Task: estimate the DFT (PBEsol) result for IrGe2 (Pnnm).
Answer: θ_D from elastic constants 333.2 K

Task: estimate the MS-PBEl result for chalcopyrite magnesium silicon phosphide (+1% uniaxial strain along [100]).
Answer: E_strained − E_unstrained 0.527 meV per atom and uniaxial stress σ (positive in tension) 0.818 GPa

Task: estimate the DFT (r2SCAN) result for ordered Cs0.5K0.5BeBr3 (Cm) (-1.5% biaxial strain in the (100) plane).
Answer: lowest zone-center optical phonon frequency (negative if imaginary) 15.79 cm-1, orientationally averaged electronic relative permittivity ε_r,∞ 2.791 and n_avg (long-wavelength limit, mean over directions) 1.671

Q: What does hybrid DFT (HSE06) give for CaMg5P4 (P-3m1) (+0.8% biaxial strain in the (0001) plane)?
A: The calculated E_g is 1.87 eV.

Task: estimate the r2SCAN0 result for In2S2Te (I41md).
Answer: calculated E_g 3.51 eV

Task: estimate the hybrid DFT (HSE06) result for BaGaHgZn2 (Imm2) (at 2 GPa).
Answer: calculated E_g 0.00 eV

Task: estimate the DFT (r2SCAN) result for Li2MgSiTe4 (I-42m) (+2% uniaxial strain along [100], other dimensions held).
Answer: mean distance to the closest neighbouring atom 2.630 Å, minimum first-shell coordination distance d_min of Li 2.751 Å and distance from Li to its farthest first-shell neighbor 2.755 Å

Q: What does hybrid DFT (HSE06) give for Bi2LaMgNi2 (P-3m1)?
A: The D(E) averaged from about 0.2 eV below to about 0.2 eV above E_F is 0.392 states/eV per atom.

Task: estimate the AM05 result for BaCrO6SrTa (F-43m) (at 6 GPa) (remark: not the ground state).
Answer: largest local spin magnetic moment μ_spin 2.544 μ_B

Q: What does vdW-DF3-opt2 give for Al3Cu2NiScY2 (Amm2)?
A: The atomic volume is 17.7 Å³ per atom.

Task: estimate the hybrid DFT (HSE06) result for SnW3 (Pm-3n).
Answer: formation energy 0.40 eV atom⁻¹

Q: What does PET-MAD-S 1.6 (machine-learned potential) give for ordered Cd0.5Zn0.5S0.75Se0.25 (Pmm2)?
A: The Voigt–Reuss–Hill shear modulus is 22.73 GPa, the VRH Young's modulus is 60.92 GPa, the Poisson's ratio ν_H in the Hill approximation is 0.340, the longitudinal wave velocity of the polycrystalline aggregate is 4.434 km/s, the polycrystalline shear wave velocity is 2.183 km/s and the θ_D from elastic constants is 256.2 K.

Q: What does DFT (LDA) give for BaBi2InLi (I-4m2)?
A: The calculated E_g is 0.00 eV.

Q: What does hybrid DFT (HSE06) give for As2B3Sb (Imm2) (+1.5% uniaxial strain along [010])?
A: The calculated minimum direct band gap is 1.956 eV.

Q: What does DFT (r2SCAN) give for B2O4SSc2Se (Cm)?
A: The average distance from the Sc site to its first coordination shell is 2.471 Å.

Task: estimate the DFT (PBEsol) result for copper(I) phosphate (P-43m).
Answer: formation energy -1.06 eV atom⁻¹

Q: What does hybrid DFT (HSE06) give for IrMnNiPt (Pmmm) (remark: doubtful)?
A: The lowest zone-center optical phonon frequency (negative if imaginary) is 108.9 cm-1.

Q: What does hybrid DFT (HSE06) give for AuFe4Hf (F-43m)?
A: The formation energy is -0.12 eV atom⁻¹.

Q: What does PET-OMAD-S (machine-learned potential) give for gallium(III) phosphide (P42/mnm) (remark: without LO-TO splitting)?
A: The highest phonon wavenumber at q = 0 (without LO–TO splitting) is 383 cm-1.
Experimentally, GaP (F-43m) has a highest zone-centre phonon of 366 cm⁻¹ (300 K, infrared reflectivity).

Q: What does DFT (PBEsol) give for ZrAuAl (F-43m)?
A: The calculated minimum direct band gap is 0.451 eV.

Task: estimate the DFT (r2SCAN) result for N6NbTi2W3 (R3).
Answer: D(E) averaged from about 0.4 eV below to about 0.4 eV above E_F 0.326 states/eV per atom

Task: estimate the hybrid DFT (HSE06) result for MoTa7 (Cmmm) (-2.4% biaxial strain in the (010) plane).
Answer: D(E) averaged from about 0.2 eV below to about 0.2 eV above E_F 0.949 states/eV per atom, E_strained − E_unstrained 19.45 meV per atom and average in-plane stress (tensile positive) -7.654 GPa

Q: What does DFT (PBEsol) give for Co2Cu3NiSn6 (R-3) (at 12 GPa) (remark: without LO-TO splitting)?
A: The highest phonon wavenumber at q = 0 (without LO–TO splitting) is 302 cm-1.

Q: What does DFT (PBEsol) give for NaRbSe (P4/nmm)?
A: The calculated minimum direct band gap is 2.009 eV.